DFT results

Within WC, the (010) surface of Ba2CaWO6 [C2/m] (11.8 Å film) is found to have a calculated smallest direct gap of 2.823 eV. In experiments on bulk Ba2CaWO6 (I4/m), the band gap is 3.6 eV (powder, diffuse reflectance). CsFH₂Na₂(010) [Immm] (11.5 Å slab) was studied in HSE06, where its calculated smallest direct gap equals 3.841 eV. Within HISS, CdMg₂Se₅Zn₂(112̄0) [R3m] (8.2 Å slab) is found to have a calculated smallest direct gap of 3.318 eV. Within HSE06, the (101) surface of InTe [I4/mcm] (10.8 Å film) (remark: doubtful: the gap is so narrow that the bands may be crossed or inverted) is found to have a calculated smallest direct gap of 0.762 eV. Experimentally, bulk InTe (tetragonal TlSe-type, I4/mcm) has a band gap of 0.4 eV (77 K, scanning tunnelling spectroscopy).